compound & space group & case & theory & remark & V/N [Å3/atom] & experimental value \\
\hline
MgZnSSe & No. 10 & - & SOGGA11 & - & 18 & - \\
BaCu$_{2}$P$_{2}$ & No. 139 & (100) biaxial strain, ε = +3.6% & r2SCAN & - & 20 & - \\
Cs$_{2}$Ge$_{2}$Se$_{5}$ & No. 14 & - & PBEsol & - & 37 & - \\
TiMn$_{2}$Fe$_{5}$ & No. 139 & - & PBEsol & doubtful: it relaxed to a cell whose proportions differ from the given one's by over 8% & 11 & - \\
Ta$_{8}$Hg & No. 139 & - & PET-MAD-S 1.6 (machine-learned potential) & - & 18 & - \\
lead carbonate & No. 59 & - & r2SCAN & - & 12 & PbCO3 (Pnma): volume 13.54 Å³/atom (diffraction) \\
zinc nitride fluoride & No. 141 & - & SevenNet-l3i5 (machine-learned potential) & - & 12 & - \\
Mn2B & I4/mcm & at 4 GPa & PET-OMAD-S (machine-learned potential) & - & 8 & Mn2B (I4/mcm) at ambient pressure: volume 9.29 Å³/atom (diffraction) \\